r²SCAN+D4 predicts that P2S16 (Cm) has a density ρ of 1.83 g cm⁻³ and an energy relative to competing phases of 152 meV atom⁻¹.
r²SCAN predicts that scandium oxysulfide (P63/mmc) has a ΔH_f of -3.34 eV/atom. Experiment gives it a formation enthalpy of -1828 kJ/mol (hexagonal, 298 K).
r²SCAN gives ScCuGe (F-43m) (ISPIN = 1) a density ρ of 5.82 g cm⁻³, a cohesive energy (E_coh) of 4.57 eV/atom and an electronic DOS g(E_F) of 0.096 per eV per atom.
the learned potential PET-OMATPES, at its own relaxed structure and not DFT's gives V2FeH6 (Fm-3m) an equilibrium volume predicted by a machine-learned interatomic potential of 6.26 Å³ per atom, a MLIP formation energy (MLIP-relaxed structures) of 0.010 eV/atom and a MLIP energy above competing phases (MLIP-relaxed structures) of 170 meV atom⁻¹.
r²SCAN predicts that MgFe2SiN4 (Pmn21) has a maximum local magnetic moment of 3.40 μB, a saturation magnetization of 0.00 T and an energy of the lowest non-ferromagnetic order relative to the ferromagnetic state of -508 meV per magnetic atom.
HSE06 gives CsMnFeSe3 (C2221) a theoretical E_gap of 1.53 eV.
r²SCAN+rVV10 predicts that CsCaBi (P63/mmc) has a V/N of 46.5 Å³ per atom.
HSE06 predicts that Ag2CuO2 (Immm) has a theoretical min. direct gap of 0.95 eV and a density ρ of 7.58 g cm⁻³.
r²SCAN gives KSrFeH7 (P-4) (no spin) a density ρ of 2.73 g cm⁻³ and a cohesive energy (E_coh) of 2.68 eV/atom.
GGA-PBE predicts that C11b U2Mo has a ΔH_f of 0.08 eV/atom.
r²SCAN gives BiNBr3 (F222) a magnetization M of 0.00 μB/atom.
HSE06 predicts that CsCuO2 (Cmcm) has a magnetization M of 0.00 μB/atom.
r²SCAN gives cesium iodate (Pmn21) a V/N of 20.6 Å³ per atom. When CsIO3 (R3m) is measured, the volume is 20.37 Å³/atom (296 K, diffraction).
GGA-PBE gives hexagonal pentatantalum trisilicide a ΔH_f of -0.51 eV/atom. Measurements on Ta5Si3 (I4/mcm) find a formation enthalpy of -334.9 kJ/mol.
r²SCAN predicts that Cs2Sr(O2)2 (Fddd) has a V/N of 22.8 Å³ per atom.
GGA-PBEsol gives CuAl2-type iron digermanide a maximum local magnetic moment of 1.28 μB, a saturation magnetization of 0.00 T, a magnitude of the spin polarisation of the Fermi-level density of states of 0.0 % and an energy of the lowest non-ferromagnetic order relative to the ferromagnetic state of -23 meV per magnetic atom. Measurements on it find an ordered moment of 1 μB (for Fe, 4.2 K, approximate).